Cr2VO5 [No. 63] was studied in PBE+U, where its largest spin moment on one atom equals 2.950 μB.
Mg6As2BiSb [No. 40] was studied in SevenNet-l3i5 (machine-learned potential), where its formation energy equals -0.39 eV per atom.
Within SCAN, magnesium germanium nitride (MgGeN2) [No. 156] is found to have an electron effective mass of 0.12 electron masses.
pyrite-type platinum diantimonide was studied in r²SCAN (remark: without LO-TO splitting), where its highest zone-center phonon equals 200 cm⁻¹. Experimentally, it has a highest zone-centre phonon of 202 cm⁻¹ (single crystal, 295 K, far-infrared reflectivity).